crystal	space group	case	theory	remark	result	experiment
ordered Si₀.₅Ge₀.₅	P3m1	at a pressure of 2 GPa	LDA (VWN)	-	computed Eg^dir 0.760 eV	-
TaWTe₄	P6̄m2	-	r²SCAN+rVV10	-	DOS within ~0.2 eV of EF 0.480 states/eV per atom	-
SrCaTi₂O₆	I4̄2m	-	PBEsol	-	average volume per atom 11 Å³ per atom	-
HfMoS₂Te₂	P3m1	biaxial ε∥ = +1.6%, (0001) plane	rev-vdW-DF2	-	average volume per atom 24 Å³ per atom	-
BiScO₃	P4mm	at a pressure of 8 GPa	LDA	-	average volume per atom 13 Å³ per atom	BiScO3 (C2) at ambient pressure: volume 13.73 Å³/atom (diffraction)
Cd₅S₂Se₂Te	I4̄m2	biaxial ε∥ = +1.5%, (100) plane	Stillinger-Weber (force field)	-	strain energy Es 4.014 meV/atom; mean in-plane stress σ∥ (positive = tensile) 1.529 GPa	-
SrCaSn₂O₆	Fm3̄m	-	PBE+D3	-	me* 0.16 m_0	-
Tl2LiFeF6	P-3m1	-	PBE+U	-	magnetic moment per atom 0.5 μB/atom	-
rhombohedral LaFeO₃	-	antiferromagnetic order between adjacent (0001) planes	WC	-	magnetic moment per atom 0.0 μB/atom	LaFeO3 (orthorhombic perovskite, Pnma): saturation moment per atom 0.0088 μB (single crystal, in a saturating field, weak ferromagnetic moment of canted antiferromagnet, bulk)
TiZn	Pm3̄m	at a pressure of 9 GPa	PBEsol	without LO-TO splitting	highest optical phonon frequency at Γ 261 1/cm	-
RbFeSiO4	Pna21	-	PBE+U	-	largest on-site spin moment 4.250 μ_B	-
Li₂S	Fm3̄m	same cell size and shape as Li₂Se	PBE	-	computed Eg^dir 3.513 eV	-
BaSrCr₂O₆	Fm3̄m	+3% biaxial strain parallel to (001), zero out-of-plane strain	PBEsol	-	DOS within ~0.2 eV of EF 0.759 states/eV per atom; largest on-site spin moment 1.684 μ_B; strain energy Es 23.88 meV/atom; mean in-plane stress σ∥ (positive = tensile) 10.72 GPa	-
chalcopyrite LiInTe₂	-	biaxial ε∥ = +1.5%, (001) plane	PBE	-	lowest zone-center optical phonon frequency (negative if imaginary) 44.49 1/cm	-
V₂S₂SeTe	P3m1	-	PBE+D3(BJ)	-	average volume per atom 19 Å³ per atom	-
Co₂PtPd	Pmmm	antiferromagnetic order between adjacent (010) planes	PBE	-	computed band gap 0.0 eV	-
Mo₂SSe₂Te	P3m1	+1.5% biaxial strain parallel to (0001), zero out-of-plane strain	LDA	-	hole effective mass (harmonic mean over directions) 0.904 m_0	-
MoCu	P4/mmm	-	PET-OMAD-S (machine-learned potential)	without LO-TO splitting	highest optical phonon frequency at Γ 248 1/cm	-
CdSnZnO₃	Pmm2	-	PBEsol	-	average volume per atom 17 Å³ per atom	-
Si₂COS	Cc	uniaxial strain ∥ [010]: -2.4%	PBE	-	computed Eg^dir 2.881 eV	-
Li₉P₂N	R3̄m	biaxial ε∥ = -3%, (101̄0) plane	PBEsol	-	c-axis lattice parameter 12.89 Å; density ρ 1.244 g/cc; nearest-neighbor distance averaged over all atoms 2.119 Å; shortest Li–X distance (X in the first shell) 1.857 Å; longest Li–X distance (X = first-shell neighbor) 2.639 Å; lattice strain Δd/d0 of the (101̄0) planes 0.581 %	-
ordered Cd₀.₅Zn₀.₅S	P3m1	biaxial ε∥ = +2%, (0001) plane	HSE06@PBE	-	computed Eg^dir 2.431 eV	-
Sr₂PbHfO₆	P4/mmm	at a pressure of 8 GPa	PBEsol	-	average volume per atom 14 Å³ per atom	-
ordered Ga₀.₅Al₀.₅Sb	R3m	-	PBE+D2	-	computed Eg^dir 0.323 eV	-
Cu2YGaS4	I-4	-	LDA	-	average volume per atom 20 Å³ per atom	-
Sc3In2N5	R-3m	-	PBEsol	-	ΔHf -1.2 eV/atom	-
Ba₂InVO₆	P4/mmm	-	PBEsol	-	ΔHf -2.5 eV/atom	-
HfWCN	R3m	at a pressure of 5 GPa	PBE	-	unit cell dimension a 3.149 Å; c-axis lattice parameter 15.40 Å; density ρ 14.63 g/cc; nearest-neighbor distance averaged over all atoms 2.194 Å	-
ordered NiGe₀.₅Si₀.₅	P2₁/m	at a pressure of 5 GPa	PW91	-	computed band gap 0.0 eV	-
W₂SnS₆	P3m1	shear strain of +6.75% between the [11̄00] and [112̄0] directions	PW91	-	DOS within ~0.2 eV of EF 0.087 states/eV per atom	-
Fe₄Co₃Ni	P4/mmm	-	PBEsol	-	magnetic moment per atom 2.1 μB/atom	-
MnS	P63/mmc	at 7.5 GPa	LDA	-	DOS within ~0.2 eV of EF 0.389 states/eV per atom; mean Fermi speed 2.742 10⁵ m/s; largest on-site spin moment 2.614 μ_B	MnS (α, Fm-3m) at ambient pressure: ordered moment 5 μB (for Mn, 4.2 K)